Simulation summary

With r2SCAN meta-GGA, we obtain for Mn2NbN3 (Cmc21) an average volume per atom of 12.9 A^3/atom. With GGA-PBE, we obtain for Cs6PdPt2 (P-62m) an average volume per atom of 43.1 A^3/atom. With GGA-PBE, we obtain for Zr2S3 (P6322) an average volume per atom of 21.1 A^3/atom. With r2SCAN meta-GGA, we obtain for NaGdTe2 (R-3m) an average volume per atom of 32.3 A^3/atom. With r2SCAN meta-GGA, we obtain for Pb2TiTcO6 (Imma) an average volume per atom of 13.7 A^3/atom. Calculations on Li5AgAs2 (P-6m2) with r²SCAN+rVV10 yield an average volume per atom of 16.4 A^3/atom. Calculations on AgBO2 (silver metaborate) (I-42d) with r2SCAN meta-GGA yield an average volume per atom of 9.2 A^3/atom. With r2SCAN meta-GGA, we obtain for Ca5Pt3 (I4/mcm) (no spin) an average volume per atom of 24.2 A^3/atom. Calculations on LiCdI3 (P3m1) with vdW-DF3-opt2 yield an average volume per atom of 34.0 A^3/atom. With r2SCAN meta-GGA, we obtain for ZnZr(BO3)2 (R-3) an average volume per atom of 9.9 A^3/atom. With r²SCANh, we obtain for BaInI2Cl (P-6m2) an average volume per atom of 41.2 A^3/atom. With r²SCAN+U, we obtain for KCrPO4 (Pmn21) an average volume per atom of 15.2 A^3/atom. With r2SCAN meta-GGA, we obtain for Ni(SH)2 (R-3) an average volume per atom of 15.3 A^3/atom. Calculations on BaB2Se6 (Cmce) with HSEsol yield an average volume per atom of 24.6 A^3/atom. Experiment gives BaB2Se6 (Cmce) a volume of 24.85 Å³/atom (diffraction). Calculations on Sc2Re3Os (P63/mmc) with r2SCAN meta-GGA yield an average volume per atom of 16.9 A^3/atom. Calculations on Pt3Ga (I-4) with r2SCAN meta-GGA yield an average volume per atom of 15.3 A^3/atom. In the lab, Pt3Ga (P4/mbm) shows a volume of 14.76 Å³/atom (diffraction).